{"formula": "tantalum iron boride TaFeB", "sg": "P-62m", "xc": "r2SCAN", "B_0 [GPa]": 262}
{"formula": "ordered Ba0.5Ca0.5CO3", "sg": "P21/m", "xc": "r2SCAN", "B_0 [GPa]": 64, "lab value": "bulk modulus 57 GPa (barytocalcite, monoclinic, single crystal, 300 K, high-pressure single-crystal and powder XRD)"}
{"formula": "BaCdGeS4", "sg": "I-4", "xc": "r2SCAN", "B_0 [GPa]": 31}
{"formula": "CmHfTa3C5", "sg": "P21/m", "xc": "r2SCAN", "B_0 [GPa]": 260}
{"formula": "LiAl(CO3)2", "sg": "R-3", "xc": "r2SCAN+rVV10", "B_0 [GPa]": 95}
{"formula": "palladium zinc selenide Pd5ZnSe", "sg": "P4/mmm", "xc": "r2SCAN", "B_0 [GPa]": 152}
{"formula": "sodium tantalum tungsten sulfide NaTaWS4", "sg": "Pmma", "xc": "r2SCAN", "B_0 [GPa]": 62}
{"formula": "indium iridium sulfide InIrS", "sg": "P21/c", "xc": "r2SCAN", "B_0 [GPa]": 114}
{"formula": "BaIrSnF", "sg": "P4/nmm", "xc": "r2SCAN", "B_0 [GPa]": 62}
{"formula": "Ni3Pt3Ge2Si", "sg": "P-62m", "xc": "r2SCAN", "B_0 [GPa]": 204}
{"formula": "chromium vanadium nitride CrV2N3", "sg": "R-3m", "xc": "PBE", "B_0 [GPa]": 308}
{"formula": "lead beryllium oxide PbBe4O5", "sg": "P-421m", "xc": "r2SCAN+rVV10", "B_0 [GPa]": 68}
{"formula": "IrF3", "sg": "R-3c", "case": "no spin", "xc": "r2SCAN", "B_0 [GPa]": 67}
{"formula": "intermetallic Hf3Os2Pt7", "sg": "P4/mmm", "xc": "r2SCAN", "B_0 [GPa]": 262}
{"formula": "BaMgPb", "sg": "P4/nmm", "xc": "r2SCAN", "B_0 [GPa]": 31}
{"formula": "intermetallic TiWRu8", "sg": "Amm2", "case": "no spin", "xc": "r2SCAN", "B_0 [GPa]": 303}
{"formula": "RbAgPo", "sg": "Pnma", "xc": "r2SCAN+rVV10", "B_0 [GPa]": 31}
{"formula": "Rb2NaMnF6", "sg": "I4/mmm", "xc": "r2SCAN+U", "B_0 [GPa]": 47}
{"formula": "CaHBO3", "sg": "P21", "xc": "r2SCAN+rVV10", "B_0 [GPa]": 76}
{"formula": "hafnium platinum silicide HfPtSi", "sg": "Pnma", "xc": "r2SCAN", "B_0 [GPa]": 206}
{"formula": "cesium tin bromide CsSn2Br5", "sg": "I4/mcm", "xc": "r2SCAN+rVV10", "B_0 [GPa]": 14}
{"formula": "barium chromium protactinium nitride BaCrPa2N5", "sg": "Immm", "xc": "r2SCAN", "B_0 [GPa]": 185}
{"formula": "TaMoN2", "sg": "P-6m2", "xc": "r2SCAN", "B_0 [GPa]": 359}
{"formula": "Re3O5Cl8", "sg": "C2", "xc": "r2SCAN+rVV10", "B_0 [GPa]": 27}
{"formula": "gadolinium iridium germanide GdIrGe", "sg": "Pnma", "xc": "r2SCAN", "B_0 [GPa]": 138}
{"formula": "ordered K0.5Na0.5AsTeO6", "sg": "P-3", "xc": "r2SCAN+rVV10", "B_0 [GPa]": 75}
{"formula": "TlAuTe2", "sg": "P4/mbm", "xc": "r2SCAN+rVV10", "B_0 [GPa]": 28}
{"formula": "GdTaIr2Sb2", "sg": "I-42d", "xc": "r2SCAN", "B_0 [GPa]": 148}
{"formula": "lithium palladium cadmium germanide Li4PdCdGe2", "sg": "R3m", "xc": "r2SCAN", "B_0 [GPa]": 62}
{"formula": "intermetallic Li3Cu2Ag4Al3", "sg": "I4/mmm", "xc": "r2SCAN", "B_0 [GPa]": 86}
{"formula": "niobium manganese carbide NbMnC2", "sg": "P-6m2", "xc": "PBE", "B_0 [GPa]": 304}
{"formula": "manganese cobalt boride MnCoB", "sg": "P4/mbm", "case": "no spin", "xc": "r2SCAN", "B_0 [GPa]": 330}